Computed values

[HISS] Cd6HfO8 (Fm-3m): computed bandgap = 2.52 eV
[r²SCAN] Cd2Hg2SeS2Te (Pm), -1% uniaxial strain along [010] (remark: doubtful: the gap is so narrow that the bands may be crossed or inverted): computed bandgap = 0.06 eV
[PBEsol] ordered W0.5Mo0.5Pt (Pmmm, no. 47), keeping the WMoRh2 lattice: room-temperature resistivity = 26.7 μΩ-cm
[PET-OMat-S (machine-learned potential)] D022 Ni3Ta: atomic volume = 12.3 Å³ per atom [experiment: volume 12.26 Å³/atom (diffraction)]